Formula  Space group  System  Functional  Remark  Result  experiment
Li2CdSiS2Se2  C2  -  DFT (LDA)  -  calculated smallest direct gap 2.445 eV  -
Mg2HgCdSe4  P3m1, no. 156  -  DFT-PBEsol  doubtful  mean electronic relative permittivity 7.671; long-wavelength refractive index (mean over directions) 2.770  -
AuSbO2  P63/mmc, no. 194  -  DFT-PBEsol  -  density of states within about 0.2 eV of the Fermi level 0.108 states/eV per atom  -
NiWSe4  P2/c  -  hybrid DFT (HSE06)  -  volume 19 Å³/atom  -
Au2CdSiSe4  Pmn21  -  hybrid DFT (HSE06)  -  calculated band gap 1.8 eV  -
fergusonite YNbO4  C2/c  -0.75% biaxial strain in the (010) plane  DFT-PBEsol  -  calculated smallest direct gap 3.746 eV  unstrained YNbO4 (C2/c): band gap = 4.4 eV (transmittance)
CuAgIn2S3Te  Cm, no. 8  -  hybrid DFT (HSE06)  -  calculated band gap 0.9 eV  -
Pb2Zr3O8  C2/m, no. 12  -  DFT (r2SCAN)  -  mean distance from the Zr site to its 6 nearest neighbours 2.113 Å  -
MnRh2TeO8  P2/m  -  DFT (r2SCAN)  -  formation energy -1.3 eV/atom  -
C4H10N2Se4  P21/c, no. 14  -  r2SCAN+D3(BJ)  -  density 2.787 g/cm³; mean distance to the nearest neighbour 1.248 Å; lattice constant a 3.525 Å; lattice constant b 10.18 Å; lattice constant c 13.37 Å; β of the conventional cell 92.69 °  -
Si6H18F2N2Pd  C2/m, no. 12  -  hybrid DFT (HSE06)  doubtful: the step to a band edge, which was taken from another method's bands, may not hold here  calculated band gap 4.2 eV  -
Ag3AsS4  Pmn21  +4.5% shear strain between [100] and [010]  PET-MAD-S 1.6+D3(BJ) (machine-learned potential)  -  energy relative to the unstrained cell 1.472 meV/atom; shear stress 0.486 GPa  -
Ca2MgPd4Ga3  P-4m2, no. 115  -  PET-OMat-S (machine-learned potential)  -  formation energy -0.7 eV/atom  -
Nb4W2CoNi  R-3m, no. 166  -  DFT-PBEsol  -  net magnetic moment 0.1 μB/atom  -
Ba2Bi2O5  Ima2, no. 46  (001) in-plane biaxial strain of -4.5%  hybrid DFT (HSE06)  -  calculated smallest direct gap 2.249 eV; energy relative to the unstrained cell 37.06 meV/atom; mean in-plane stress, positive in tension -6.926 GPa  -
ZrPdCuIn  P4/nmm, no. 129  -  DFT-PBEsol  doubtful  energy relative to the F-43m order 2.876 meV/atom  -
NaPtTl2F6  I4/mmm  -  DFT (r2SCAN)  -  volume 16 Å³/atom  -
Lu4ZrAg5  P4/mmm, no. 123  -  vdW-DF-cx  -  calculated band gap 0.0 eV  -
TiNb3S8  P-3m1, no. 164  -  optB88-vdW  -  density of states within about 0.4 eV of the Fermi level 0.529 states/eV per atom  -
Li2HgSnS2Te2  P1  -  DFT (r2SCAN)  -  density 4.773 g/cm³; mean distance to the nearest neighbour 2.483 Å; lattice constant a 7.166 Å; lattice constant b 7.348 Å; lattice constant c 8.955 Å  -
Ta2Nb2VN5  P-6m2, no. 187  (0001) in-plane biaxial strain of +3%  DFT (r2SCAN)  -  lattice constant a 3.003 Å; lattice constant c 14.04 Å; density 10.13 g/cm³; mean distance to the nearest neighbour 2.223 Å; shortest distance from V to its first shell of neighbours 2.177 Å; longest distance from V to its first shell of neighbours 2.177 Å  -
Ta2Nb2Ir5  Immm, no. 71  -  DFT (r2SCAN)  -  elastic Debye temperature 362.1 K  -
In3Ga2P4As  I-4m2  -  DFT (r2SCAN)  -  formation energy -0.4 eV/atom  -
B2GaAl2N5  I-4m2, no. 119  -  mBJ  -  calculated band gap 4.5 eV  -